Computed values

According to PET-MAD-S 1.6 (machine-learned potential), Pb2SSe (No. 166) has a volume per atom of 28.1 A^3/atom.
In the lab, MnCo2Ga (Fm-3m) shows a saturation moment per atom of 1.035 μB (5 K, magnetometry). According to DFT (PBE), Heusler MnCo2Ga (No. 225) has a total magnetic moment per atom of 1.03 μB per atom.
At the PET-OMat-S (machine-learned potential) level, PtCu5 (No. 47) shows a K_0 of 156 GPa.
According to DFT (PBE), Nb4C3N (No. 187) has a mean density of states in a window of roughly ±0.4 eV centred on E_F of 0.652 states/eV per atom and a total energy with respect to the Fmm2-ordered phase of -0.703 meV/atom.
Experimentally, unstrained Ba2TiSi2O8 (P4bm) has a volume of 16.17 Å³/atom (diffraction). At the DFT-LDA level, Ba2TiSi2O8 (No. 100) (-2.25% (100) biaxial strain) shows a volume per atom of 13.7 A^3/atom.
According to DFT (r2SCAN), CsCl-type nickel monoaluminide (remark: without LO-TO splitting) has an ω_max(Γ) of 311 cm-1.
According to DFT (r2SCAN), NbW3Si8 (No. 71) has a formation energy from the elements of -0.34 eV atom⁻¹.
At the rev-vdW-DF2 level, Ba3SeTe2 (No. 187) shows a volume per atom of 41.4 A^3/atom.
According to DFT (PBEsol), a sheet of WSeTe (+2.4% biaxial strain in its plane) has a strain energy per atom of 14.37 meV/atom and a mean in-plane 2D stress (positive = tensile) of 2.871 N/m.
At the MACE-MPA-0 (machine-learned potential) level, GeSiN2O (No. 9) (+1.5% (001) biaxial strain) shows a volume per atom of 13.6 A^3/atom.
According to r²SCAN+rVV10, PdCoSi2 (No. 11) (remark: doubtful: the k-mesh, or the interpolation on it, may be too coarse) has a mean density of states in a window of roughly ±0.2 eV centred on E_F of 0.290 states/eV per atom.
According to DFT (PBE), a sheet of Fe2AsCl (+1.6% uniaxial strain along a shortest lattice vector, other dimensions held) has a total magnetic moment per atom of 1.17 μB per atom.
According to DFT (PBE), In6PAs3Sb2 (P3m1) has a volume per atom of 25.1 A^3/atom.
According to DFT (PBEsol), a freestanding sheet of HfZrN2Br2 has an electron affinity of 4.34 eV.
At the DFT (PBE) level, PdNi3 (No. 12) (+0.8% uniaxial deformation along [001]) shows a distance from palladium to the furthest atom in its first coordination sphere of 2.717 Å and a mean transverse normal strain of -0.301 %.
At the SevenNet-l3i5 (machine-learned potential) level, PbFe2TiO6 (No. 146) shows a polycrystalline shear modulus in the Voigt-Reuss-Hill approximation of 46.60 GPa, a Hill Young's modulus E_H of 125.2 GPa, an elastic modulus C11 of 233.9 GPa, an elastic modulus C12 of 122.3 GPa, an elastic modulus C13 of 80.20 GPa and an elastic modulus C33 of 187.1 GPa.